Task: estimate the optB86b-vdW result for MnPd2Sn (space group Fm-3m).
Answer: near-Fermi-level density of states (DOS, window half-width ≈ 0.2 eV) 0.486 states/eV per atom, ⟨v<sub>F</sub>⟩ 6.146 10⁵ m/s, spin polarization near the Fermi level -21.48 % and maximum local spin moment 3.825 Bohr magnetons
Measurements on it find an ordered moment of 4.23 μB (for Mn, magnetic and neutron diffraction study).

Task: estimate the r²SCAN result for CoCu2 (space group P-62m) (on the lattice of CoAl2).
Answer: average distance from each atom to its closest neighbor 2.445 Å and Cu-site bond distance averaged over the first neighbor shell 2.656 Å

Q: What does r²SCAN give for NbAl4 (space group R-3m)?
A: The basal-plane resistivity due to electron-phonon scattering at 300 K is 11.80 μΩ-cm, the phonon-induced electrical resistivity in the c direction at 300 K is 26.29 μΩ-cm, the total EPC strength λ is 0.618 and the mean free path of electrons at 300 K is 7.149 nm.

Task: estimate the PBEsol result for Na2K (space group P63/mmc).
Answer: lowest zone-center optical phonon frequency (negative if imaginary) 44.69 cm^-1

Task: estimate the LDA result for L12 NbZn3 (space group Pm-3m).
Answer: C<sub>44</sub> 105.2 GPa, Poisson's ratio (Voigt–Reuss–Hill average) 0.263, polycrystalline longitudinal elastic wave velocity v<sub>l</sub> 5.602 km/s, polycrystalline transverse sound velocity 3.178 km/s and Debye temperature from elastic constants 434.6 K

Q: What does SevenNet-l3i5 (machine-learned potential) give for cubic ordered Zr<sub>0.5</sub>Ti<sub>0.5</sub>F<sub>3</sub> (space group #225) (remark: not the ground state)?
A: The average volume per atom is 17 A^3/atom.
In the lab, it shows a volume of 17.29 Å³/atom (diffraction).

Q: What does rMGGAC give for tetragonal SnCdLi<sub>2</sub>S<sub>4</sub> (space group #121)?
A: The computed band-gap energy is 2.9 eV.
Experimentally, SnCdLi2S4 (Pmn21) has a band gap of 3.26 eV (powder, diffuse reflectance).

Task: estimate the HSE12s result for trigonal dihafnium nitride (space group #164).
Answer: near-Fermi-level density of states (DOS, window half-width ≈ 0.2 eV) 0.539 states/eV per atom and ⟨v<sub>F</sub>⟩ 3.995 10⁵ m/s

Task: estimate the r²SCAN result for tetragonal Ca<sub>2</sub>TeF<sub>2</sub> (space group #139).
Answer: electron effective mass 1.12 mₑ

Q: What does PBEsol give for rhombohedral RuLaAs<sub>2</sub> (space group #166)?
A: The product of resistivity and electron mean free path, averaged over directions is 15.16 10⁻¹⁶ Ω m², the basal-plane ρλ is 14.72 10⁻¹⁶ Ω m², the c-axis resistivity scaling figure of merit (ρ<sub>0λ</sub>) is 16.14 10⁻¹⁶ Ω m², the Poisson's ratio (Voigt–Reuss–Hill average) is 0.292, the polycrystalline longitudinal elastic wave velocity v<sub>l</sub> is 4.895 km/s and the polycrystalline transverse sound velocity is 2.654 km/s.

Task: estimate the r²SCAN result for orthorhombic AlBP<sub>2</sub> (space group #31).
Answer: lowest zone-center optical phonon frequency (negative if imaginary) 111.3 cm^-1, mean phonon thermal conductivity κ<sub>ph</sub> at a temperature of 300 K 69.69 W m⁻¹ K⁻¹ and lattice thermal conductivity (κ<sub>xx</sub> + κ<sub>yy</sub> + κ<sub>zz</sub>)/3 at 300 K with one isotope per element 70.61 W m⁻¹ K⁻¹

Q: What does rev-vdW-DF2 give for NbMo (space group Imma)?
A: The near-Fermi-level density of states (DOS, window half-width ≈ 0.2 eV) is 0.612 states/eV per atom and the ⟨v<sub>F</sub>⟩ is 6.617 10⁵ m/s.

Task: estimate the HSE06 result for rhombohedral ordered Mg<sub>0.4</sub>Cd<sub>0.6</sub>Se<sub>0.2</sub>Te<sub>0.8</sub> (space group #160) (remark: without LO-TO splitting).
Answer: highest phonon wavenumber at q = 0 (without LO–TO splitting) 300 cm^-1

Q: What does r2SCAN+D4 give for tetragonal ordered CsBaAs<sub>0.5</sub>Sb<sub>0.5</sub> (space group #99)?
A: The average volume per atom is 49 A^3/atom.

Task: estimate the PBEsol result for rhombohedral Al<sub>2</sub>InCNO (space group #166).
Answer: C<sub>44</sub> 88.07 GPa, Poisson's ratio (Voigt–Reuss–Hill average) 0.271, polycrystalline longitudinal elastic wave velocity v<sub>l</sub> 7.659 km/s, polycrystalline transverse sound velocity 4.292 km/s and Debye temperature from elastic constants 628.5 K

Q: What does r²SCAN give for Ga4BSb5 (space group Imm2)?
A: The orientationally averaged effective hole mass (harmonic average) is 0.067 mₑ.

Q: What does HSE12s give for tetragonal ZrAu<sub>4</sub>S<sub>4</sub> (space group #121)?
A: The computed E<sub>g</sub>^dir is 0.984 eV and the orientationally averaged effective hole mass (harmonic average) is 1.190 mₑ.

Q: What does HSE06 give for NaBa4CuC2O10 (space group I-42m) (at 6 GPa)?
A: The computed E<sub>g</sub>^dir is 3.672 eV.

Task: estimate the PBEsol result for rhombohedral lanthanum iron oxide (remark: doubtful).
Answer: average volume per atom 11 A^3/atom
Experiment gives LaFeO3 (Pnma) a volume of 12.10 Å³/atom (50 K, diffraction).

Task: estimate the HSE06 result for monoclinic ordered Mg<sub>0.25</sub>Zn<sub>0.5</sub>Cd<sub>0.25</sub>S<sub>0.25</sub>Te<sub>0.75</sub> (space group #6).
Answer: computed band-gap energy 1.7 eV

Task: estimate the PBEsol result for tetragonal sodium metagallate (space group #122) (-2% isotropic strain within the (100) plane).
Answer: average volume per atom 13 A^3/atom
When unstrained NaGaO2 (Pna21) is measured, the volume is 13.12 Å³/atom (diffraction).

Q: What does r²SCAN give for monoclinic ordered Mo<sub>0.75</sub>W<sub>0.25</sub>O<sub>3</sub> (space group #6) (remark: doubtful)?
A: The orientationally averaged effective hole mass (harmonic average) is 1.527 mₑ.

Q: What does r²SCAN give for CrB-type YGe (-3.6% uniaxial strain parallel to [100])?
A: The computed band-gap energy is 0.0 eV.
Experimentally, unstrained YGe (Cmcm) has a band gap of 0 eV (metallic, no gap).

Task: estimate the MACE-MPA-0 (machine-learned potential) result for orthorhombic AgBa<sub>2</sub>O<sub>3</sub> (space group #71).
Answer: bulk modulus B 73 GPa

Q: What does r²SCAN give for Ni2Li (space group P-3m1)?
A: The unit-cell parameter a is 2.470 Å, the lattice parameter c is 6.263 Å, the theoretical density is 6.240 g/cm³, the average distance from each atom to its closest neighbor is 2.450 Å and the average bond length from Li to its 12 closest atoms is 2.521 Å.

Task: estimate the LDA result for cubic ordered Al<sub>0.75</sub>In<sub>0.25</sub>Se (space group #221) (+1.6% uniaxial strain parallel to [110]) (remark: doubtful).
Answer: near-Fermi-level density of states (DOS, window half-width ≈ 0.2 eV) 0.493 states/eV per atom

Task: estimate the PBEsol result for ZrPd2O6 (space group P-31m).
Answer: heat of formation -1.4 eV per atom

Q: What does r²SCAN give for tetragonal CdRhIrTi (space group #119) (constrained to the TiIrRhIn lattice)?
A: The near-Fermi-level density of states (DOS, window half-width ≈ 0.2 eV) is 0.407 states/eV per atom and the ⟨v<sub>F</sub>⟩ is 5.944 10⁵ m/s.

Q: What does CHGNet 0.3.0 (machine-learned potential) give for antiperovskite SnCa<sub>3</sub>O (+1.5% isotropic strain within the (111) plane)?
A: The lowest zone-center optical phonon frequency (negative if imaginary) is -174.0 cm^-1.

Q: What does BEEF-vdW give for cubic InYLiCa (space group #216) (constrained to the CaLiScIn lattice) (remark: without LO-TO splitting)?
A: The highest phonon wavenumber at q = 0 (without LO–TO splitting) is 218 cm^-1.

Q: What does EAM (force field) give for monoclinic Au<sub>3</sub>PdPt<sub>8</sub> (space group #12)?
A: The average volume per atom is 16 A^3/atom.

Task: estimate the rev-vdW-DF2 result for rhombohedral PtTe (space group #166).
Answer: computed band-gap energy 0.0 eV
When PtTe (R-3m) is measured, the band gap is 0 eV (a metal, no gap).